Within PET-MAD-S 1.6 (machine-learned potential), trigonal Cd$_{6}$S$_{3}$SeTe$_{2}$ in No. 156 (+4.5% biaxial strain parallel to (0001)) is found to have a volume per atom of 30.3 A^3/atom.

monoclinic In$_{3}$ScY$_{2}$N$_{6}$ in No. 5 (uniaxial strain ∥ [001]: +1.6%) was studied in DFT (PBEsol), where its volume per atom equals 13.1 A^3/atom.

Within DFT (PBE), orthorhombic AuAg$_{2}$KO$_{2}$ in No. 44 is found to have a volume per atom of 20.8 A^3/atom.

Pb3Cr2Ge4O14 in P1 was studied in PBE+U, where its volume per atom equals 14.4 A^3/atom.

Experimentally, Ni (Fm-3m) has a volume of 10.94 Å³/atom (diffraction). Within DFT (PBEsol), cubic Ni in No. 229 is found to have a volume per atom of 10.5 A^3/atom.

NbWSi4 in C2/m (-2% biaxial strain in the (001) plane) was studied in DFT (PBEsol), where its volume per atom equals 13.5 A^3/atom.

trigonal AlMoTiC in No. 164 (under 6 GPa pressure) was studied in revPBE, where its volume per atom equals 13.3 A^3/atom.

Sr2CaGa3Sn3H3 in R3 was studied in DFT (PBE), where its volume per atom equals 22.4 A^3/atom.